First-principles data

compound; space group; theory; cell volume per atom [Å^3/atom]; measured
monoclinic KTcCl₃; C2/c; r²SCAN+rVV10; 25; -
tetragonal Ta₂VCo₉; P4/mmm; r2SCAN; 12; -
orthorhombic KNa₂Sn₂Cl₇; Imm2; r²SCAN+rVV10; 29; -
trigonal SrPuRuO₆; P-31c; r²SCAN+U; 15; -
orthorhombic PdRhO₄; Fdd2; r2SCAN; 10; -
tetragonal NbNiAl₂; P4/mmm; r2SCAN; 14; -
cubic ScNiIrSn; F-43m; r2SCAN; 16; -
tetragonal W₂RuIr₉; P4/mmm; r2SCAN; 14; -
tetragonal Cr₂Pd₉Sn; P4/mmm; r2SCAN; 15; -
C13H12Cl2O6Zn; P-1; r²SCAN+rVV10; 11; -
orthorhombic LaMg₆Sn₆; Immm; r2SCAN; 25; -
trigonal Gd₂SnAt₂; P-3m1; r²SCAN+rVV10; 37; -
monoclinic C₃H₄N₆O; P2₁/c; r²SCAN+rVV10; 9; volume = 10.09 Å³/atom (200 K, diffraction)
tetragonal Mn₃RuIr₁₂; P4/mmm; r2SCAN; 14; -
tetragonal NbNi₁₅Sn₄; P4/mmm; r2SCAN; 12; -
orthorhombic Pd₃Pt₃B₂; Cmcm; r2SCAN; 13; -
quadruple perovskite TbCu₃Fe₄O₁₂; -; r²SCAN+U; 10; volume = 9.81 Å³/atom (300 K, diffraction)
tetragonal Zr₄ZnGa; I422; r2SCAN; 20; -
tetragonal ScTiAs; P4/nmm; r2SCAN; 18; -
orthorhombic Mg₁₄GaSn; Amm2; r2SCAN; 22; -
orthorhombic Ni₅CuAl₆; Cmmm; r2SCAN; 12; -
CrRh4CuGa2; P4/mmm; r2SCAN; 13; -
tetragonal YZrPt₆; P4/mmm; r2SCAN; 17; -
orthorhombic CuP₄Se₃I; Cmce; r²SCAN+rVV10; 26; -
rhombohedral Y₂Ga₂Te; R-3m; r2SCAN; 24; -
tetragonal HfTiFe₂Co₂Al₂; P-4m2; r2SCAN; 13; -
orthorhombic Li₄TiF₇; Imm2; r²SCAN+U; 12; -
cubic MnPd₆Cu; Fm-3m; r2SCAN; 15; -
monoclinic MgSn₂Br₆; C2/m; r²SCAN+rVV10; 29; -
BaThTe4; C2/m; r²SCAN+rVV10; 35; -
monoclinic KLa(NH₂)₄; C2/c; r2SCAN; 12; -
K3ErSi2O7; P63/mcm; r2SCAN; 15; volume = 15.31 Å³/atom (diffraction)